First-principles data

At the PBEsol level, rock-salt InN in Fm-3m (-1% uniaxial strain along [111]) (remark: without LO-TO splitting) shows an ω_max(Γ) of 278 cm^-1. Experimentally, InN (F-43m) has a highest zone-centre phonon of 457 cm⁻¹ (film, Raman scattering).
According to BLYP+U, potassium hafnium fluoride (KHfF5) in #71 (remark: without LO-TO splitting) has an ω_max(Γ) of 577 cm^-1.
According to MACE-MPA-0+D3(BJ) (machine-learned potential), MgSiPSb in I212121 (on the lattice of MgSiPAs) (remark: without LO-TO splitting) has an ω_max(Γ) of 525 cm^-1.
At the PET-MAD-S 1.6 (machine-learned potential) level, Cu2CdGeSSe3 in Cm (at 1 GPa) (remark: without LO-TO splitting) shows an ω_max(Γ) of 327 cm^-1.
At the rVV10 level, indium sulfide (InS) in #42 (remark: without LO-TO splitting) shows an ω_max(Γ) of 277 cm^-1. In the lab, InS (Pnnm) shows a highest zone-centre phonon of 317.6 cm⁻¹ (single crystal, 300 K, Raman scattering).
At the PBEsol level, intermetallic ZrNbMn2 in #123 (remark: without LO-TO splitting) shows an ω_max(Γ) of 273 cm^-1.
According to r2SCAN, zinc hafnium oxide (ZnHfO3) in #161 (remark: doubtful: two programs disagree under PBEsol; without LO-TO splitting) has an ω_max(Γ) of 758 cm^-1.
According to r2SCAN, Au3SbSe4 in #121 (remark: without LO-TO splitting) has an ω_max(Γ) of 182 cm^-1.
At the PBEsol level, titanium tungsten niobium carbide (TiW2NbC2) in #6 (remark: without LO-TO splitting) shows an ω_max(Γ) of 719 cm^-1.
According to LC-ωPBE+SOC, HfTiN2S in #107 (-0.5% equibiaxial strain in (001)) (remark: without LO-TO splitting) has an ω_max(Γ) of 718 cm^-1.
At the PBEsol level, double perovskite Ba2InTaO6 (remark: without LO-TO splitting) shows an ω_max(Γ) of 812 cm^-1.
At the PET-MAD-S 1.6+D3(BJ) (machine-learned potential) level, hafnium ruthenium iodide (HfRuI6) in #162 (remark: without LO-TO splitting) shows an ω_max(Γ) of 198 cm^-1.
At the BLYP level, ordered Al0.75In0.25As in #215 (P = 6 GPa) (remark: without LO-TO splitting) shows an ω_max(Γ) of 373 cm^-1.
According to HSE06+D3, 3R-MoS2 (under uniaxial strain of +2% in the [1-100] direction, other dimensions fixed) (remark: without LO-TO splitting) has an ω_max(Γ) of 490 cm^-1. Experiment gives unstrained MoS2 (P63/mmc) a highest zone-centre phonon of 470 cm⁻¹ (300 K, infrared reflectivity).
At the PBEsol level, bixbyite In2O3 in Ia-3 (remark: without LO-TO splitting) shows an ω_max(Γ) of 598 cm^-1. Experiment gives In2O3 (Ia-3) a highest zone-centre phonon of 636.2 cm⁻¹ (cubic bixbyite, single crystal, 10 K, Raman spectroscopy).
According to PET-OMAD-S (machine-learned potential), In6NP4As in P3m1 (remark: without LO-TO splitting) has an ω_max(Γ) of 495 cm^-1.
According to r²SCAN+rVV10, CoC2N2S2 in #12 (P = 2 GPa) (remark: without LO-TO splitting) has an ω_max(Γ) of 2183 cm^-1.
According to r2SCAN, LiGaSn2O6 in R3 (remark: without LO-TO splitting) has an ω_max(Γ) of 713 cm^-1.
At the PBEsol level, TaAg2Cu3 in P4mm (at 16 GPa) (remark: without LO-TO splitting) shows an ω_max(Γ) of 272 cm^-1.
According to PET-MAD-S 1.6 (machine-learned potential), intermetallic MgZr2Sn in #123 (remark: without LO-TO splitting) has an ω_max(Γ) of 270 cm^-1.
According to r2SCAN, β-GaN (remark: without LO-TO splitting) has an ω_max(Γ) of 551 cm^-1. In the lab, it shows a highest zone-centre phonon of 552 cm⁻¹.
According to PBEsol, intermetallic MgZrRu4 in #216 (constrained to the MgZrFe4 lattice) (remark: without LO-TO splitting) has an ω_max(Γ) of 464 cm^-1.
According to SevenNet-0 (machine-learned potential), yttrium vanadium germanide (YV2Ge2) in #139 (remark: without LO-TO splitting) has an ω_max(Γ) of 275 cm^-1.
At the SevenNet-l3i5 (machine-learned potential) level, VNbCN in #166 (remark: without LO-TO splitting) shows an ω_max(Γ) of 678 cm^-1.
At the r2SCAN level, ordered In0.25Ga0.75P0.25Sb0.75 in #156 (remark: without LO-TO splitting) shows an ω_max(Γ) of 340 cm^-1.
At the HSE06+D3 level, AuCOBr in Pmmn (remark: without LO-TO splitting) shows an ω_max(Γ) of 2256 cm^-1.
According to MACE-MPA-0 (machine-learned potential), Cs2CN2 in #12 (remark: without LO-TO splitting) has an ω_max(Γ) of 1993 cm^-1.
At the PET-MAD-S 1.6 (machine-learned potential) level, tin cadmium sulfide (SnCdS2) in #164 (constrained to the SnHgS2 lattice) (remark: without LO-TO splitting) shows an ω_max(Γ) of 348 cm^-1.
According to PET-OMat-S (machine-learned potential), InAl3NSb3 in #160 (remark: without LO-TO splitting) has an ω_max(Γ) of 536 cm^-1.
At the PBEsol+D3(BJ)-ATM level, MgHfIrAl in F-43m (remark: without LO-TO splitting) shows an ω_max(Γ) of 350 cm^-1.
According to r2SCAN, Ga6AlAsSb6 in #44 (under uniaxial strain of +1% in the [100] direction, other dimensions fixed) (remark: without LO-TO splitting) has an ω_max(Γ) of 322 cm^-1.
At the PBEsol level, scandium aluminum antimonide (ScAl4Sb5) in #82 (remark: without LO-TO splitting) shows an ω_max(Γ) of 299 cm^-1.